formula & space group & system & experiment & method & remark & result \\
\hline
YSF & Pnma & - & - & HISS & - & calculated band gap E$_{g}$ 4.74 eV \\
ZnCdHgO$_{3}$ & P1 & - & - & r²SCAN & - & G$_{VRH}$ 16.16 GPa; Young's modulus (Voigt–Reuss–Hill average) 46.27 GPa; highest Γ-point phonon frequency of the simulation cell 515.1 cm-1; Poisson's ratio (Hill) 0.432; longitudinal sound speed in the polycrystalline material 4.131 km/s; transverse wave speed c$_{T}$ in a polycrystalline solid 1.432 km/s \\
MgCuGa & I4mm & - & - & r²SCAN & - & ρλ perpendicular to the c-axis 9.550 10⁻¹⁶ Ω m²; ρλ along the c-axis 9.839 10⁻¹⁶ Ω m² \\
tetragonal Ru$_{2}$Ge$_{3}$ & - & 12 GPa & - & r²SCAN & without LO-TO splitting & maximum zone-center phonon frequency (no LO-TO splitting) 364 cm-1 \\
Be$_{2}$HgZnSe$_{4}$ & Cm & - & - & MACE-MPA-0 (machine-learned potential) & without LO-TO splitting & maximum zone-center phonon frequency (no LO-TO splitting) 495 cm-1 \\
PbHg3Se2Te2 & Cm & - & - & HSE06 & doubtful & m$_{h}$* (harmonic average over directions) 0.260 m0 \\
In2GaAlSe4 & C2 & +4.5% biaxial strain in the (001) plane & - & r²SCAN & doubtful: two programs disagree under PBEsol & average volume per atom 28.4 Å^3/atom \\
MgZn$_{3}$S$_{3}$Se & Cm & - & - & r²SCAN+D4 & - & calculated band gap E$_{g}$ 2.60 eV \\
ilmenite-type MgGeO$_{3}$ & R$\bar{3}$ & uniaxial strain ε = +0.5% along [0001] & unstrained MgGeO3 (Pbca): optical gap = 5.68 eV (polycrystal, 295 K, diffuse reflectance) & HSE06 & - & calculated band gap E$_{g}$ 5.90 eV \\
Sc$_{3}$GeS$_{2}$ & P$\bar{3}$m1 & - & - & r²SCAN & - & DOS near E$_{F}$ (about ±0.2 eV) 0.350 states/eV per atom; direction-averaged Drude plasma frequency 3.666 eV; ω$_{p}$ (basal plane) 3.887 eV; intraband plasma frequency ω$_{p}$ (E ∥ c) 3.176 eV; directionally averaged resistivity–mean free path product 20.26 10⁻¹⁶ Ω m²; ρλ perpendicular to the c-axis 18.12 10⁻¹⁶ Ω m² \\
Hf$_{2}$TiSe$_{6}$ & R$\bar{3}$ & ε$_{biax}$ = -3% in the (0001) plane & - & LDA & - & DOS near E$_{F}$ (about ±0.2 eV) 0.213 states/eV per atom \\
ZnHg3S4 & Amm2 & on the lattice of ZnHg3Se4 & - & LDA & - & lowest zone-centre optic mode frequency (negative when imaginary) 11.41 cm-1 \\
FeNiP & P$\bar{6}$2m & strained +1.8% in shear between [11$\bar{2}$0] and [0001] & - & SevenNet-l3i5 (machine-learned potential) & - & lowest zone-centre optic mode frequency (negative when imaginary) 58.55 cm-1 \\
Al$_{4}$GaInPd$_{4}$ & C2/m, No. 12 & - & - & HISS & - & average volume per atom 16.6 Å^3/atom \\
Sn4Te5 & I4/m & - & - & mBEEF & - & DOS near E$_{F}$ (about ±0.2 eV) 0.601 states/eV per atom \\
RuCuAl & P4/nmm & - & - & r²SCAN & - & formation energy per atom -0.31 eV per atom \\
Ti$_{6}$Al$_{3}$C$_{2}$N & Cm & ε$_{biax}$ = -1.2% in the (010) plane & - & r²SCAN & - & average volume per atom 13.3 Å^3/atom \\
NbCuSn & P63/mmc & - & - & r²SCAN-L & - & DOS near E$_{F}$ (about ±0.2 eV) 0.955 states/eV per atom \\
InGaBP$_{3}$ & Cm & - & - & PET-OMat-S (machine-learned potential) & - & average volume per atom 18.9 Å^3/atom \\
Hf$_{6}$Mo$_{2}$WPd$_{3}$ & Cmmm & - & - & vdW-DF3-opt2 & - & DOS near E$_{F}$ (about ±0.4 eV) 0.681 states/eV per atom \\
ScInN2 & P-4m2 & +1.5% uniaxial strain along [001], other dimensions held & - & SevenNet-l3i5 (machine-learned potential) & - & elastic strain energy 1.664 meV per atom; stress along the uniaxial loading direction (positive for tension) 2.323 GPa \\
BiOF & P3m1 & - & BiOF (zavaritskite, P4/nmm): density = 9.21 g/cm³ (calculated from X-ray cell) & r²SCAN+D3(BJ) & - & ρ$_{calc}$ 8.145 g/cm³; average nearest-neighbour interatomic distance 2.341 Å; a-axis lattice constant 3.680 Å; mean distance d$_{avg}$ of the 3 nearest atoms from the O site 2.275 Å \\
MgCuPd$_{2}$ & P4/mmm & with the lattice vectors of MgPtPd$_{2}$ & - & r²SCAN & - & lowest zone-centre optic mode frequency (negative when imaginary) 110.9 cm-1 \\
ReMo$_{2}$S$_{3}$Se$_{2}$Te & Cm & - & - & rVV10 & - & formation energy per atom -0.51 eV per atom \\